Computed values

When LiPt2 (Fd-3m) is measured, the volume is 18.29 Å³/atom (diffraction). When intermetallic LiPt2 (Fd-3m) is calculated with DFT (r2SCAN), the mean atomic volume is 16.8 Å³ per atom. When intermetallic MnFe2Co4Pt2 (P3m1) ((0001) in-plane biaxial strain of -2%) is calculated with DFT (PBEsol), the lattice strain perpendicular to the (0001) planes is 1.612 %. We ran DFT (PBEsol) on intermetallic CuCo2Sn2 (Pmma) ((100) in-plane biaxial strain of +1.6%) and found that its magnetic moment is 0.12 μB per atom. We ran DFT-LDA on intermetallic RuPd5 (C2/m) and found that its calculated band-gap energy is 0.00 eV. When Ta8SeS3 (I4mm) (under an applied pressure of 12 GPa) is calculated with r2SCAN+D3(BJ), the calculated band-gap energy is 0.00 eV. When RhCo3Ag3Cu (P-4m2) (-0.75% biaxial strain in the (110) plane) is calculated with DFT (PBEsol), the mean atomic volume is 13.2 Å³ per atom. We ran DFT-LDA on intermetallic RuCo4 (I4/m) and found that its mean density of states in a window of roughly ±0.2 eV centred on EF is 1.433 states/eV per atom, its spin polarization near the Fermi level is -13.20 % and its maximum spin magnetic moment on a single atom is 0.919 μ_B. When Ag4Ge2S4TeSe (Cm) ((001) in-plane biaxial strain of +2%) is calculated with evGW0@r2SCAN, the calculated direct gap Eg,dir is 1.385 eV. In the lab, unstrained AuIn2 (Fm-3m) shows a volume of 22.91 Å³/atom (diffraction). We ran DFT (PBEsol) on intermetallic AuIn2 (Fm-3m) ((110) in-plane biaxial strain of -1.5%) and found that its mean atomic volume is 23.1 Å³ per atom. When the lutetium copper oxide LuCuO2 (P63/mmc) is calculated with DFT (PBEsol), the ε(0) is 11.1. When intermetallic In4Sn3 (R-3m) is calculated with PET-OMat-S (machine-learned potential) (remark: doubtful: it relaxed to a cell whose proportions differ from the given one's by over 8%), the min. optical phonon freq. at Γ (imag. as negative) is 47.37 cm⁻¹. We ran DFT (PBEsol) on YInGaScN4 (Pm) and found that its aggregate shear-wave velocity VS is 2.879 km/s and its ΘD (elastic) is 394.6 K. We ran hybrid DFT (HSE06) on Sc5GeSeS4 (C2/m) (+3.6% biaxial strain in the (010) plane, other dimensions held) and found that its calculated band-gap energy is 0.00 eV. We ran AM05 on HgPbSi2P4 (I-4) and found that its mean density of states in a window of roughly ±0.2 eV centred on EF is 0.187 states/eV per atom. When CsPbI2Br (Pmmm) is calculated with HSE06@PBE, the calculated direct gap Eg,dir is 2.920 eV. When InAu2Sb (P4/mmm) is calculated with AM05 (remark: doubtful: it includes the strain energy of another functional's geometry), the formation enthalpy is -0.08 eV atom⁻¹. We ran hybrid DFT (HSE06) on RbPH (P1) (on the lattice of CsPH) and found that its calculated band-gap energy is 2.56 eV. Experiment gives LaGaBi2 (P6/mmm) a volume of 29.10 Å³/atom (295 K, diffraction). We ran DFT (PBEsol) on intermetallic LaGaBi2 (P6/mmm) and found that its mean atomic volume is 28.6 Å³ per atom. When MgHg5S6 (R32) is calculated with TASK, the electron effective mass is 0.13 m_0. We ran PBEsol+D3(BJ) on Au2Ga2S3Te (C2) and found that its mean atomic volume is 21.9 Å³ per atom. We ran DFT (r2SCAN) on the calcium silver selenide CaAg2Se4 (I41/a) (under an applied pressure of 3 GPa) and found that its calculated band-gap energy is 0.00 eV. We ran hybrid DFT (HSE06) on Rb2NaNbO4 (I-42m) (remark: doubtful) and found that its directionally averaged hole effective mass (harmonic mean) is 2.779 m_0. We ran AM05 on the molybdenum cobalt germanide MoCoGe (Pnma) and found that its mean density of states in a window of roughly ±0.4 eV centred on EF is 0.904 states/eV per atom. Experiment gives unstrained AgGaS2 (chalcopyrite, I-42d) a band gap of 2.73 eV (300 K). When chalcopyrite silver gallium disulfide ((110) in-plane biaxial strain of -0.8%) is calculated with RS-DDH, the calculated direct gap Eg,dir is 2.213 eV. When Co6PtPd (Cm) is calculated with PBEsol+DMFT, the largest paramagnetic-state d-shell local moment at long times is 1.134 μ_B, the instantaneous d-shell moment (maximum over sites) is 1.731 μ_B and the effective mass enhancement is 2.772. We ran rVV10 on C2Cl6Br5SeTa (Cmc21) and found that its formation enthalpy is -0.55 eV atom⁻¹. When MnRuSi2 (P21) (on the lattice of MnFeSi2) is calculated with DFT (PBEsol), the magnetic moment is 0.10 μB per atom. We ran r2SCAN+D3(BJ) on C11H15CuCl2N2O2 (P1) (under an applied pressure of 1 GPa) (remark: doubtful: two programs disagree under rVV10) and found that its unit-cell parameter b is 6.058 Å and its minimum distance from H to its nearest neighbors is 0.974 Å. When intermetallic Ni6AgAu (P4/mmm) (ferromagnetic) is calculated with hybrid DFT (HSE06) (remark: doubtful: the cell isn't fully relaxed), the calculated band-gap energy is 0.00 eV. When Ca8Co (Fm-3m) is calculated with hybrid DFT (HSE06) (remark: without LO-TO splitting), the highest-frequency Γ mode without LO–TO splitting is 191 cm⁻¹. We ran DFT (PBEsol) on CaScSb2 (I4/mmm) (+2.4% biaxial strain in the (001) plane) (remark: doubtful) and found that its strain energy is 8.359 meV/atom. We ran DFT-LDA on intermetallic MgLa3Ru (Pm-3m) and found that its mean density of states in a window of roughly ±0.2 eV centred on EF is 0.966 states/eV per atom.